Rb2CrO4 (Pnma): calculated and measured properties

Volume
- calculated, r²SCAN+U: 18.52 Å³/atom
- calculated, r²SCAN+rVV10: 17.91 Å³/atom
- calculated, r²SCAN: 18.51 Å³/atom
- experiment: 18.45 Å³/atom (293 K, diffraction)
- experiment: 18.61 Å³/atom (diffraction)

Density
- calculated, r²SCAN+rVV10: 3.8 g/cm³
- calculated, r²SCAN+U: 3.68 g/cm³
- calculated, r²SCAN: 3.68 g/cm³
- experiment: 3.52 g/cm³

Formation energy
- calculated, r²SCAN: -2.148 eV/atom
- calculated, r²SCAN+U: -2.085 eV/atom
- calculated, r²SCAN+rVV10: -2.187 eV/atom
- experiment: -338 kcal/mol, or -2.094 eV/atom (formation enthalpy, 298 K)
- experiment: -1411 kJ/mol, or -2.089 eV/atom (formation enthalpy, orthorhombic, 298 K)